Calculated properties

Crystal & Symmetry & Case & Functional & Remark & Result & measured \\
\hline
Nb6GaCo & Pm-3 & - & r²SCAN & - & 589 nm reflectivity 66.82 %; real part of the complex refractive index at 589 nm 2.974; Im(ñ) at 589 nm 4.479; real part of the complex refractive index at 193 nm 1.641; Im(ñ) at 193 nm 2.825 & - \\
K2InScI6 & R3 & - & revM06 & - & calculated minimum direct band gap 4.575 eV & - \\
Y2FeNiGe4 & Amm2 & - & SevenNet-0 (machine-learned potential) & - & ΔHf -0.6 eV atom⁻¹ & - \\
AgCu3Sn3 & I4mm & - & MACE-MPA-0 (machine-learned potential) & - & Hill shear modulus 5.16 GPa; polycrystalline Young's modulus (Hill) 15.00 GPa; C11 75.40 GPa; C12 59.78 GPa; C13 41.84 GPa; C33 59.26 GPa & - \\
SnGeBi4Se8 & - & sheet & r²SCAN & doubtful & electron affinity 5.7 eV & - \\
NaCrSe2 & P-3m1 & - & MACE-MPA-0 (machine-learned potential) & - & average volume per atom 21 Å³/atom & NaCrSe2 (R-3m): volume 20.50 Å³/atom (300 K, diffraction) \\
La2Li3AlSn4 & P-4m2 & keeping the La2Ag3AlSn4 lattice & GGA-PBEsol & - & D(E) averaged from about 0.2 eV below to about 0.2 eV above EF 0.144 states/eV per atom & - \\
Ti7Mn2 & C2/m & (001)-plane biaxial strain: +0.8% & SevenNet-l3i5 (machine-learned potential) & - & average volume per atom 15 Å³/atom & - \\